Computed values

Measurements on undoped GaTaO4 (P2/c) find a band gap of 4.61 eV (powder, diffuse reflectance).
Q: What does HSE06 give for Sr substituting for Ta in wolframite-type GaTaO4 (P2/c) (1 in 4)?
A: The calculated widest gap near the Fermi level is 3.091 eV, the calculated gap between filled and empty levels is 1.344 eV, the net spin moment of the cell is 3 μB and the largest spin moment on one atom is 0.580 μB.